Calculated properties

| Crystal | Space group | Case | Theory | Remark | ΔEf [eV per atom] | experiment |
|---|---|---|---|---|---|---|
| HfZrTiN | Cm | 2/2 superlattice | DFT-PBEsol | - | -1.0 | - |
| Ag2AlGaO4 | R-3m | 1/1 superlattice | DFT-HSE06 | - | -1.6 | - |
| PbMgSnSe3 | P3m1 | - | DFT-PBEsol | - | -0.7 | - |
| YbNiPtAs2 | P4/mmm | 2 + 2 superlattice | DFT-r2SCAN | doubtful | -0.7 | - |
| Ba2H2O2BrCl | P3m1 | 2/2 superlattice | DFT-HSE06 | - | -2.2 | - |
| Ca2Ag3Ga | R-3m | - | PET-OMat-S (machine-learned potential) | - | -0.3 | - |
| AgAl | P21/m | - | SCAN | doubtful: it includes the strain energy of another functional's geometry | -0.1 | - |
| TiRh4ZnCdAl | P4/mmm | 3 + 3 superlattice | DFT-PBEsol | - | -0.7 | - |
| B19 TiAu | Pmma | - | MACE-MPA-0 (machine-learned potential) | - | -0.4 | - |
| TiCo2AsP | P3m1 | 1/1 superlattice | DFT-PBEsol | - | -0.7 | - |
| Al2AsP | P-3m1 | 2 + 2 superlattice | LAK | - | -0.2 | - |
| YLu | P-6m2 | 1/1 superlattice | DFT-PBEsol | - | 0.0 | - |
| Hf2Zr2C2SeS | P3m1 | 2/2 superlattice | PET-OMAD-S (machine-learned potential) | - | -1.4 | - |
| HfZrGa2Sn4 | Cmme | 2 + 2 superlattice | DFT-PBEsol | - | -0.2 | - |
| HfZrN | P2/m | - | SG4 | doubtful: it includes the strain energy of another functional's geometry | -1.3 | - |
| TaTe2 | P-6m2 | - | rev-vdW-DF2 | doubtful: it includes the strain energy of another functional's geometry | -0.3 | - |
| GdLuO3 | P-3m1 | 2/2 superlattice | MACE-MPA-0 (machine-learned potential) | - | -3.7 | - |
| Ba4Cu3Ag3 | P2/m | 1 + 1 superlattice | TM | doubtful: it includes the strain energy of another functional's geometry | 0.1 | - |
| La2Ir3NiAs4 | P-4m2 | - | DFT-r2SCAN | - | -0.9 | - |
| rutile RuO2 | - | - | SCAN+rVV10 | doubtful: it includes the strain energy of another functional's geometry | -1.3 | formation enthalpy = -313.5 kJ/mol (298.15 K, solid-electrolyte emf with measured heat capacities) |
| Y2AlSn2 | Immm | - | MS0 | doubtful: it includes the strain energy of another functional's geometry | -0.7 | - |
| SrCaO2 | R-3m | 1 + 1 superlattice | RPA@r2SCAN | - | -3.1 | - |
| RbAlP | C2/m | - | PET-OMat-S+D3(BJ) (machine-learned potential) | - | -0.5 | - |
| ZrTiGaC | Pm | 1/1 superlattice | SevenNet-0 (machine-learned potential) | - | -0.8 | - |
| ordered Cr3Sn0.5Ge0.5 | P-6m2 | 1/1 superlattice | optB86b-vdW | - | 0.2 | - |
| MnFeNi4GaSi | P4/mmm | 1/1 superlattice | DFT-PBEsol | - | -0.3 | - |
| W2HfVS8 | Pmm2 | 1/1 superlattice | DFT (LDA) | doubtful: it includes the strain energy of another functional's geometry | -1.1 | - |
| LiLa2AuO2TeS | Pm | 2 + 2 superlattice | DFT (LDA) | doubtful: it includes the strain energy of another functional's geometry | -2.3 | - |
| InGaPSb | P2221 | - | DFT-PBEsol | - | -0.1 | - |
| CrZrTaC3 | Imm2 | - | SevenNet-0 (machine-learned potential) | - | -0.4 | - |
| BaAgSb | P63/mmc | - | SOGGA | - | -0.8 | - |
| NbPd2 | Immm | - | RPA@r2SCAN | - | -0.5 | - |